Computed values

- Cu2LiNaSe2 (#99): WC mean atomic volume 17.6 Å^3/atom
- In3PAs2 (I-4m2): r²SCAN+rVV10 lowest zone-center optical phonon frequency (negative if imaginary) 51.26 cm^-1
- CuCoO2 (P4/mmm): GGA-PBE (remark: not the ground state; doubtful) electronic DOS in a window of about ±0.4 eV centered on the Fermi energy 1.124 states/eV per atom, largest local magnetic moment (spin contribution) 2.256 Bohr magnetons
- InGaAlAs3 (P3m1): PET-MAD-S 1.6 (machine-learned potential) mean atomic volume 24.7 Å^3/atom
- Sr2HfPbO6 (P4/mmm): GGA-PBEsol conduction-band effective mass 0.22 m_e
- Ba3F10V (#63): r²SCAN magnetic moment 0.07 μ_B/atom
- ordered In0.25Ga0.75Se (#8), [100] axis strained uniaxially by +2.25%: PBE+D3(BJ) mean atomic volume 26.2 Å^3/atom
- Li2O (Fm-3m): GGA-PBEsol Hill shear modulus 72.55 GPa, VRH Young's modulus 169.1 GPa, elastic stiffness c11 209.7 GPa, elastic stiffness c12 21.63 GPa, elastic stiffness c44 60.93 GPa; vs expt.: Young's modulus = 140 GPa (ceramic), C11 = 202 GPa (300 K, inelastic neutron scattering), C12 = 21.5 GPa (300 K, inelastic neutron scattering), C44 = 59 GPa (300 K, inelastic neutron scattering)
- CNb2 (#164), +0.5% (0001) biaxial strain: GGA-PBEsol (remark: without LO-TO splitting) highest optical phonon frequency at Γ 625 cm^-1
- AuLi3Sb2Sr (#160): GGA-PBEsol formation energy from the elements -0.73 eV atom⁻¹
- Li2O5Si2 (#37): GGA-PBE mean atomic volume 11.8 Å^3/atom; vs expt.: volume = 11.23 Å³/atom (293 K, diffraction)
- ordered Ge1.5Si1.5N4 (#174): DFT-LDA computed band-gap energy 3.29 eV
- cuprite-type Ag2O: GGA-PBE bulk modulus B0 74 GPa
- Pd2Ge (P63/mmc): GGA-PBE density 10.31 g/cc, average distance from each atom to its closest neighbor 2.611 Å, unit-cell edge length a 4.323 Å, unit-cell edge length c 5.682 Å, mean radius of the first coordination shell around the palladium site 2.822 Å; vs expt.: Pd2Ge (Fe2P type, P-62m): density = 10.69 g/cm³ (X-ray density)
- Rh3Si2 (P-3m1), +2% biaxial strain in the (0001) plane, other dimensions held: r²SCAN (remark: without LO-TO splitting) highest optical phonon frequency at Γ 328 cm^-1
- Al3GaMgO8Zn (#160), +0.8% (0001) biaxial strain: PET-OMat-S (machine-learned potential) strain energy 1.522 meV/atom, average in-plane stress (tensile positive) 3.001 GPa